Computed values

Zn4ZrP2As2 in P4/mmm, P_Zn^×, 36-site supercell, all Δμ = 0 relative to the elemental phases; PBE (remark: doubtful: it includes the strain energy of another functional's geometry); E_form: 1.00 eV
ScGe in Cmcm, (001) slab, 11.2 Å thick film; LDA; workfunction: 3.66 eV
WS2 in P6_3/mmc, freestanding sheet, layer count 1; PBE+D3(BJ); E_vac − E_CBM: 3.73 eV; vs observed: WS2 (R3m): electron affinity = 3.62 eV (film, 1 layer, inverse photoemission with UPS)
HfZrGe2O8 in I-4, Zr_Ge^× (site 2 of 2), 24-atom simulation cell; HSE06@PBE; theoretical widest gap in the density of states around EF: 6.184 eV; theoretical energy gap between occupied and unoccupied states: 6.184 eV
NbMoS2Se2 in P3m1, V_Se^× (site 2 of 4), 36-atom simulation cell; rev-vdW-DF2; N(E) within ~0.4 eV of EF: 0.475 states/eV per atom
Na4TeO5 in P-1; PBE; electron band mass: 0.43 m0
AlGa3N2P2 in P3m1; PET-OMAD-S (machine-learned potential); second-order elastic constant C44: 47.05 GPa; largest normal-mode wavenumber at the simulation cell's Brillouin-zone center: 668.2 cm-1
Sc2O3 in R-3c; vdW-DF2; theoretical Eg^dir: 4.284 eV; vs observed: Sc2O3 (Ia-3): band gap = 6.0 eV (approximate)